According to rigid-ion Morse (force field), MgMnO2 (P3m1) (remark: not the ground state) has an elastic modulus C44 of 32.74 GPa.

At the DFT (PBE) level, GeSiO₄ (P2₁/c) (+1.2% equibiaxial strain in (010)) shows a lattice parameter a of 5.233 Å, a cell length b of 4.322 Å, a c of 5.232 Å, a crystal density of 5.075 g/cc, a mean nearest-neighbour (NN) spacing of 1.809 Å and a shortest Si nearest-neighbour distance of 1.779 Å.

At the DFT (PBEsol) level, cubic scandium(III) fluoride shows an average volume per atom of 16.2 Å^3/atom. As measured, ScF3 (Pm-3m) has a volume of 16.15 Å³/atom (300 K, diffraction).

According to DFT (PBEsol), Pb₄SeTe₃ (R3m) has an average electron effective mass of 0.31 m_e.

According to SCAN, NbVO₄ (Cmmm) (remark: doubtful: it includes the strain energy of another functional's geometry) has a relative total energy (Pc phase taken as zero) of 37.39 meV per atom.

At the DFT-LDA level, HgFe₄Mn₂Ge (R3̄m) (remark: not the ground state) shows an average DOS within approximately ±0.2 eV of the Fermi level of 0.625 states/eV per atom, a near-EF spin polarization of 64.41 % and a highest spin moment of any atom of 2.235 μB.

According to r2SCAN meta-GGA, a sheet of Al5InTe3Se3 (remark: doubtful) has an EA of 3.49 eV.

According to vdW-DF-C09, Ti₅C₂N₃ (R3̄m) has a heat of formation of -1.81 eV/atom.